Computed values

GaAl2As3 (P3m1, #156), +0.8% biaxial strain in the (11-20) plane by PET-OMat-S (machine-learned potential) -> volume 23.9 Å³/atom
Mg2PN3 (Cmc21), -1% uniaxial strain along [001] by r2SCAN+D3(BJ) -> static permittivity 9.2
YScS2 (P4/mmm, #123) by DFT-r2SCAN -> density of states within about 0.4 eV of the Fermi level 0.481 states/eV per atom
Y2InC (R-3m, #166) by AM05 (remark: doubtful: the average over energy may be far from the value at the Fermi level itself, and can even change the other way) -> density of states within about 0.2 eV of the Fermi level 0.726 states/eV per atom
GaAlPN (P-4m2, #115) by mBEEF -> volume 15.1 Å³/atom
YSc2AlN4 (R-3m, #166), +0.8% biaxial strain in the (10-10) plane by DFT-PBEsol -> volume 11.3 Å³/atom
CuAgHgSnS4 (I-4, #82), +2.25% biaxial strain in the (001) plane, other dimensions held by DFT-r2SCAN -> lowest optical phonon at the zone centre (negative if imaginary) 36.11 cm⁻¹
Ge5C (P3m1, #156) by DFT-PBEsol (remark: without LO-TO splitting) -> top optical phonon 621 cm-1
MoPtAl2 (P4/mmm, #123) by DFT-r2SCAN (remark: doubtful: differences from other cells or methods may come from unequal k-meshes, smearings or other settings) -> lowest optical phonon at the zone centre (negative if imaginary) 113.2 cm⁻¹
SnGeSi (P-3m1, #164), +1.5% biaxial strain in the (0001) plane by DFT-PBEsol -> calculated band gap 0.00 eV
RhPt2Zn (Cmmm, #65), -4.5% biaxial strain in the (001) plane by DFT-PBEsol -> mean Fermi velocity 4.627 10⁵ m/s, energy relative to the unstrained cell 79.64 meV/atom, mean in-plane stress, positive in tension -18.55 GPa
Ti2WCu (P4/mmm) by vdW-DF-C09 -> volume 14.9 Å³/atom
InScO3 (P63/mmc, #194) by DFT-PBEsol -> elastic constant C33 252.3 GPa, elastic constant C44 63.65 GPa, Poisson's ratio (Hill average) 0.336, longitudinal speed of sound in a polycrystal 6.756 km/s, transverse speed of sound in a polycrystal 3.357 km/s, elastic Debye temperature 479.8 K
InGa6P7 (R3m, #160), at 6 GPa by DFT-PBEsol (remark: without LO-TO splitting) -> top optical phonon 416 cm-1
HfMgAl2 (P4/mmm, #123) by DFT-PBEsol -> lowest optical phonon at the zone centre (negative if imaginary) 196.9 cm⁻¹, resistivity from phonons at 300 K (in the basal plane) 7.659 μΩ cm, resistivity from phonons at 300 K (along c) 6.863 μΩ cm, electron-phonon coupling constant λ 0.170, electrons' mean free path at 300 K 21.64 nm
Hf2MoPt (Fm-3m, #225) by DFT-PBEsol -> density of states within about 0.2 eV of the Fermi level 0.350 states/eV per atom, mean Fermi velocity 4.505 10⁵ m/s, shear modulus (Hill average) 90.07 GPa, Young's modulus (Hill average) 234.3 GPa, elastic constant C11 327.5 GPa, elastic constant C12 130.6 GPa
BeCdGe2As4 (I-42m, #121) by PBEsol+D3(BJ) (remark: doubtful: it includes the strain energy of another functional's geometry) -> energy of formation -0.01 eV/atom
SrCaO2 (P4/mmm), at 6 GPa by rigid-ion Morse (force field) -> volume 14.5 Å³/atom
BaCuGe3 (I4mm, #107) by DFT-HSE06 (remark: without LO-TO splitting) -> top optical phonon 218 cm-1
SrAuSb (P-6m2, #187), -0.8% uniaxial strain along [11-20] by BEEF-vdW -> density of states within about 0.2 eV of the Fermi level 0.116 states/eV per atom, energy relative to the unstrained cell 0.504 meV/atom, uniaxial stress, positive in tension -0.651 GPa
GaSbSe (Pm, #6) by r2SCAN+D3(BJ) -> calculated band gap 1.26 eV
MnS2 (R-3m, #166) by r2SCAN+rVV10 -> volume 18.7 Å³/atom; vs experiment: MnS2 (Pa-3): volume 18.76 Å³/atom (diffraction)
CoC2N2S2 (C2/m, #12) by DFT (LDA) (remark: doubtful: it includes the strain energy of another functional's geometry) -> energy of formation 0.22 eV/atom; vs experiment: formation enthalpy 101 kJ/mol (298 K)
CuAg2C3N3S3 (Cm) by PET-OMAD-S (machine-learned potential) -> transverse speed of sound in a polycrystal 1.678 km/s, elastic Debye temperature 209.0 K
CuHg2GaS4 (I-4, #82) by DFT-r2SCAN -> energy of formation -0.46 eV/atom
W5Ag (Cmmm, #65), -1% biaxial strain in the (001) plane by r2SCAN+D3(BJ)+SOC -> volume 15.8 Å³/atom
In3Ga3Se2STe3 (P1, #1) by DFT (LDA) -> mean electron mass 0.20 m_e
Zn3CdIn2P2N8 (P1, #1) by DFT-PBEsol -> shear modulus (Hill average) 77.50 GPa, Young's modulus (Hill average) 201.7 GPa, highest zone-centre vibration of the computed cell 909.4 cm⁻¹, energy of mixing from Zn2InPN4 and Cd2InPN4 in the Pmn21 structure 11.45 meV/atom, Poisson's ratio (Hill average) 0.301, longitudinal speed of sound in a polycrystal 6.616 km/s
MoP2 (C2/m, #12), on the lattice of NbP2 by SG4 -> calculated band gap 0.00 eV; vs experiment: unstrained MoP2 (orthorhombic Cmc21): band gap 0 eV (metallic, no gap)
Zr2TiAu (P42/mmc, #131) by DFT-r2SCAN -> calculated band gap 0.00 eV
RaP2O6 (P-31m, #162), on the lattice of RaAs2O6 by TASK -> calculated band gap 5.36 eV
rocksalt ZnO by PET-OMat-S (machine-learned potential) -> volume 10.2 Å³/atom; vs experiment: ZnO (P63mc): volume 11.80 Å³/atom (diffraction)